Computed values

| Crystal | Space group | System | measured | Theory | Remark | Result |
|---|---|---|---|---|---|---|
| WSeTe | - | two-dimensional (2D) nanosheet, +2.4% equibiaxial in-plane strain | - | WC | - | ionization potential (IP) 4.9 eV |
| HfTaNbC3 | P3m1, no. 156 | - | - | DFT-r2SCAN | - | E_f -0.9 eV atom⁻¹ |
| TiMoN2 | P3m1, no. 156 | - | - | PET-MAD-S 1.6 (machine-learned potential) | without LO-TO splitting | top zone-centre optical mode 702 cm^-1 |
| silicon(IV) oxide | C2/c, no. 15 | ε_[001] = +3%, uniaxial | unstrained SiO2 (P42/mnm): optical gap = 8.75 eV (single crystal, 290 K, optical absorption threshold) | DFT-PBE | - | theoretical smallest direct gap 5.452 eV |
| Ga3AlAs4 | P3m1, no. 156 | - | - | MACE-MPA-0+D3(BJ) (machine-learned potential) | - | lowest zone-center optical phonon frequency (negative if imaginary) 50.17 cm^-1 |
| TaW6 | C2/m | -3.6% biaxial strain in the (001) plane | - | DFT-PBEsol | - | E_strain 76.87 meV atom⁻¹; average of the two in-plane principal stresses (tension taken as positive) -22.01 GPa |
| Sc3AlN4 | R-3m, no. 166 | ε_[11-20] = +2%, uniaxial | - | DFT-PBEsol | - | c-axis length 30.12 Å; density 4.266 g/cc; mean NN distance 2.157 Å; shortest Sc–neighbor distance in the first coordination shell 2.202 Å; longest Sc–X distance (X = first-shell neighbor) 2.233 Å; ⟨ε_⊥⟩ -0.397 % |
| V2Al5 | P4/mbm | -1% uniaxial strain along [100] | - | MACE-MPA-0 (machine-learned potential) | - | E_strain 1.042 meV atom⁻¹; uniaxial normal stress (compression negative) -2.127 GPa |
| BaSrF4 | P4/nmm, no. 129 | - | - | PET-MAD-S 1.6 (machine-learned potential) | - | lowest zone-center optical phonon frequency (negative if imaginary) 67.49 cm^-1 |
| lithium calcium orthosilicate | P3_121, no. 152 | ε_[0001] = +1.2%, uniaxial | unstrained Li2CaSiO4 (I-42m): volume = 10.33 Å³/atom (diffraction) | rigid-ion Morse (force field) | - | volume 11 Å³ per atom |
| Al4PAs2Sb | Pm, no. 6 | ε_[001] = +1.6%, uniaxial | - | DFT-HSE06 | - | theoretical smallest direct gap 1.381 eV |
| Cd2SnGeO6 | R3, no. 146 | +0.5% isotropic strain within the (0001) plane | - | PET-MAD-S 1.6 (machine-learned potential) | - | E_strain 0.649 meV atom⁻¹; average of the two in-plane principal stresses (tension taken as positive) 1.854 GPa |